DFT (r2SCAN) predicts that LaY5Cu4 (space group P4/mmm) has a volume of 23.7 Å³ per atom.

DFT (r2SCAN) gives LiHgPO4 (space group I-4) a volume of 13.6 Å³ per atom. As measured, LiHgPO4 (P-421m) has a volume of 12.14 Å³/atom (293 K, diffraction).

r2SCAN+U gives InNpBr4 (space group C2/c) a volume of 37.9 Å³ per atom.

DFT (r2SCAN) predicts that ScMg5Pt6 (space group Cmmm) has a volume of 15.8 Å³ per atom.

DFT (r2SCAN) predicts that Ca2TaNbN4 (space group P2/m) has a volume of 12.1 Å³ per atom.

r2SCAN+U+rVV10 gives Cs3KCo2Br8 (space group P-3m1) a volume of 37.8 Å³ per atom.

DFT (r2SCAN) gives Y4Fe3In16 (space group P4/mmm) a volume of 23.1 Å³ per atom.

DFT (r2SCAN) predicts that SrPtWO6 (space group P312) has a volume of 14.1 Å³ per atom.

r2SCAN+rVV10 predicts that C10H4N2S4 (space group P21/c) has a volume of 13.5 Å³ per atom. Measurements on C10H4N2S4 (P21/c) find a volume of 14.19 Å³/atom (223 K, diffraction).

DFT (r2SCAN) predicts that Na2Ni2USe4 (space group P-1) has a volume of 22.0 Å³ per atom.

DFT (r2SCAN) gives SrRhCu2 (space group Pmmn) a volume of 19.9 Å³ per atom.

r2SCAN+rVV10 gives Rb2HfI4Br2 (space group I4/mmm) a volume of 38.9 Å³ per atom.